Relaxed structures from a DFT study of Li on Zn's site in ZnO (P63mc)

They can include metastable forms and reference structures, such as a clean host or a free molecule. Learned potentials proposed many of the starting structures, and made any amorphous part.

A periodic cell (LiO36Zn35, charge +1, net moment 2 μB), relaxed in DD-RSH-CAM with forces of up to 0.21 eV/Å left:
72
Lattice="9.7064 0 0 4.8532 8.406 0 0 0 10.4233" pbc="T T T"
Zn 4.866 4.678 0.001
Zn 9.71 7.479 0.007
Zn 6.37 1.946 0.067
Li 10.012 1.89 0.132
Zn 11.441 4.715 0.069
Zn 7.995 4.76 0.059
Zn 12.971 7.357 0.053
O 9.709 1.898 1.938
O 3.252 1.869 1.966
O 6.474 1.875 1.998
O 4.861 4.668 1.973
O 8.093 4.678 1.999
O 11.338 4.673 2.005
O 6.479 7.473 1.971
O 9.717 7.475 1.977
O 12.951 7.474 1.989
Zn 1.611 0.947 2.567
Zn 4.848 0.928 2.618
Zn 8.121 0.956 2.584
Zn 3.256 3.721 2.619
Zn 6.47 3.744 2.63
Zn 9.711 3.725 2.623
Zn 4.876 6.535 2.61
Zn 11.321 6.55 2.628
Zn 8.095 6.561 2.618
O 1.635 0.93 4.551
O 4.857 0.934 4.589
O 8.094 0.929 4.576
O 3.249 3.738 4.592
O 6.476 3.746 4.595
O 9.714 3.739 4.616
O 4.868 6.536 4.581
O 8.098 6.546 4.59
O 11.329 6.537 4.595
Zn 9.73 1.845 5.144
Zn 3.237 1.866 5.204
Zn 6.471 1.873 5.178
Zn 4.859 4.677 5.218
Zn 8.085 4.689 5.193
Zn 11.349 4.675 5.196
Zn 6.481 7.482 5.203
Zn 9.714 7.477 5.214
Zn 12.955 7.46 5.179
O 9.715 1.828 7.153
O 3.24 1.867 7.184
O 6.469 1.872 7.172
O 4.856 4.665 7.199
O 8.095 4.666 7.204
O 11.322 4.655 7.213
O 12.942 7.444 7.173
O 6.478 7.467 7.183
O 9.716 7.474 7.195
Zn 8.085 0.915 7.633
Zn 9.704 3.691 7.583
Zn 1.638 0.92 7.833
Zn 4.851 0.935 7.8
Zn 3.251 3.72 7.816
Zn 6.466 3.731 7.805
Zn 4.867 6.534 7.802
Zn 11.32 6.536 7.805
Zn 8.094 6.552 7.808
O 7.886 0.819 9.694
O 1.638 0.94 9.778
O 4.878 0.933 9.788
O 3.255 3.733 9.8
O 6.487 3.748 9.793
O 9.708 3.842 9.827
O 4.872 6.538 9.789
O 11.333 6.532 9.797
O 8.096 6.557 9.79
Zn 3.232 1.849 10.412
Zn 6.474 7.517 10.418
